At the rVV10 level, PdSeS (Pca2_1) (+0.75% biaxial strain parallel to (001)) shows a cell length a of 7.647 angstrom, a lattice parameter b of 5.897 angstrom, a cell parameter along the c axis of 5.740 angstrom, a theoretical density of 5.580 g cm⁻³, an average nearest-neighbor distance ⟨dNN⟩ of 2.325 angstrom and a shortest Pd–neighbor distance in the first coordination shell of 2.391 angstrom.
According to GGA-PBEsol, B2 GaNi has a cell length a of 2.873 angstrom, a theoretical density of 8.993 g cm⁻³ and an average nearest-neighbor distance ⟨dNN⟩ of 2.488 angstrom. In experiments on GaNi (Pm-3m), a = 2.88 Å (CsCl type).
According to GGA-PBEsol, Pb2ZrTiO6 (PZT 50/50) (Amm2) (+0.75% biaxial strain parallel to (001)) has a cell length a of 4.051 angstrom, a lattice parameter b of 8.068 angstrom, a cell parameter along the c axis of 8.281 angstrom, a theoretical density of 7.970 g cm⁻³, an average nearest-neighbor distance ⟨dNN⟩ of 2.044 angstrom and a shortest Pb–neighbor distance in the first coordination shell of 2.442 angstrom.
At the GGA-PBEsol level, Cd3SbAs (Cmme) shows a cell length a of 8.484 angstrom, a lattice parameter b of 9.661 angstrom, a cell parameter along the c axis of 6.693 angstrom, a theoretical density of 6.465 g cm⁻³, an average nearest-neighbor distance ⟨dNN⟩ of 2.761 angstrom and a shortest Cd–neighbor distance in the first coordination shell of 2.714 angstrom.
According to GGA-PBE, Sc2H3P3O9 (P6_3/m) (+1.2% biaxial strain parallel to (0001)) has a cell length a of 8.645 angstrom, a cell parameter along the c axis of 7.783 angstrom, a theoretical density of 2.175 g cm⁻³, an average nearest-neighbor distance ⟨dNN⟩ of 1.551 angstrom, a shortest O–neighbor distance in the first coordination shell of 1.532 angstrom and a distance from O to its farthest first-shell neighbor of 1.556 angstrom. Experiment gives unstrained Sc2H3P3O9 (P63/m) a = 8.306, c = 7.697 Å (293 K, diffraction).
According to PBE+D3(BJ), WSSe (P-3m1) (under uniaxial strain of +2.4% in the [1-100] direction) has a cell length a of 3.269 angstrom, a cell parameter along the c axis of 12.41 angstrom, a theoretical density of 8.648 g cm⁻³, an average nearest-neighbor distance ⟨dNN⟩ of 2.452 angstrom, a shortest S–neighbor distance in the first coordination shell of 2.414 angstrom and a distance from S to its farthest first-shell neighbor of 2.432 angstrom.
At the GGA-PBE level, Sn2CuPt (Pnnm) (-3% biaxial strain parallel to (001)) shows a cell length a of 5.135 angstrom, a lattice parameter b of 6.896 angstrom, a cell parameter along the c axis of 4.398 angstrom, a theoretical density of 10.58 g cm⁻³, an average nearest-neighbor distance ⟨dNN⟩ of 2.643 angstrom and a shortest Pt–neighbor distance in the first coordination shell of 2.568 angstrom.
According to GGA-PBE, WTaB2 (R-3m) has a cell length a of 3.199 angstrom, a cell parameter along the c axis of 15.73 angstrom, a theoretical density of 13.80 g cm⁻³ and an average nearest-neighbor distance ⟨dNN⟩ of 2.253 angstrom.
According to r²SCAN, InAl3N4 (Cm) (+3% uniaxial strain along [010]) has a cell length a of 11.69 angstrom, a lattice parameter b of 3.298 angstrom, a cell parameter along the c axis of 5.520 angstrom, a theoretical density of 4.439 g cm⁻³, an average nearest-neighbor distance ⟨dNN⟩ of 1.922 angstrom and a shortest N–neighbor distance in the first coordination shell of 1.857 angstrom.
According to PBE+U, V4MoSr5O15 (C2/m) has a cell length a of 16.72 angstrom, a lattice parameter b of 5.610 angstrom, a cell parameter along the c axis of 6.853 angstrom and an angle between the a and c axes of the conventional cell of 105.3 °.
According to GGA-PBEsol, ordered Cd0.5Zn0.5S (Cm) (under uniaxial strain of +1% in the [001] direction) has a cell length a of 13.03 angstrom, a lattice parameter b of 3.907 angstrom, a cell parameter along the c axis of 6.948 angstrom, a theoretical density of 4.606 g cm⁻³, an average nearest-neighbor distance ⟨dNN⟩ of 2.373 angstrom and a shortest S–neighbor distance in the first coordination shell of 2.320 angstrom.
According to GGA-PBE, ordered PbS0.5Se0.5 (P2_1/m) (under uniaxial strain of -1.2% in the [001] direction) has a cell length a of 10.61 angstrom, a lattice parameter b of 4.341 angstrom, a cell parameter along the c axis of 10.46 angstrom, a theoretical density of 7.672 g cm⁻³, an average nearest-neighbor distance ⟨dNN⟩ of 3.023 angstrom and a shortest Pb–neighbor distance in the first coordination shell of 2.991 angstrom.